Computed values

Formula, Space group, System, Method, Result, experiment
rosiaite (lead metaantimonate), -, -, DFT-LDA, volume per atom 14.1 Å³ per atom, volume 14.54 Å³/atom (diffraction)
RbAlSe2O8, P-3m1, at 12 GPa, TASK, m_e* 0.61 m_e, -
InNbO4, P2/c, -, LMBJ, "calculated direct gap E_g,dir 4.529 eV", -
Y5Ti3N8, R-3m, -, r2SCAN meta-GGA, D_calc 5.838 g/cm3; average nearest-neighbor distance 2.266 Å; unit-cell parameter a 6.541 Å; lattice parameter c 16.13 Å; ⟨d⟩ from the Ti site to its 6 NNs 2.220 Å, -
RuNi6Cu, P4/mmm, -, DFT (PBEsol), volume per atom 10.8 Å³ per atom, -
RbMg2Zn2Bi3, R-3m, -, PET-MAD-S 1.6 (machine-learned potential), Hill shear modulus 18.24 GPa; aggregate Young's modulus Y (VRH) 44.96 GPa; elastic stiffness constant C11 63.49 GPa; elastic stiffness constant C12 17.07 GPa; elastic stiffness constant C13 12.34 GPa; elastic stiffness constant C33 45.56 GPa, -
orthorhombic tungsten diphosphide, -, "[100], [001] shear strain component = +1.2%", HSE06 hybrid DFT, calculated energy gap 0.00 eV, "unstrained WP2 (Cmc21): band gap 0 eV (a metal, no gap)"
Zr4IrRh3As4, P-43m, -, DFT (PBEsol), elastic stiffness constant C44 74.61 GPa; Voigt-Reuss-Hill Poisson ratio ν_VRH 0.329; polycrystalline P-wave velocity 5.360 km s⁻¹; shear sound speed (polycrystalline) 2.707 km s⁻¹; elastic-constant Debye temperature T_D 341.9 K, -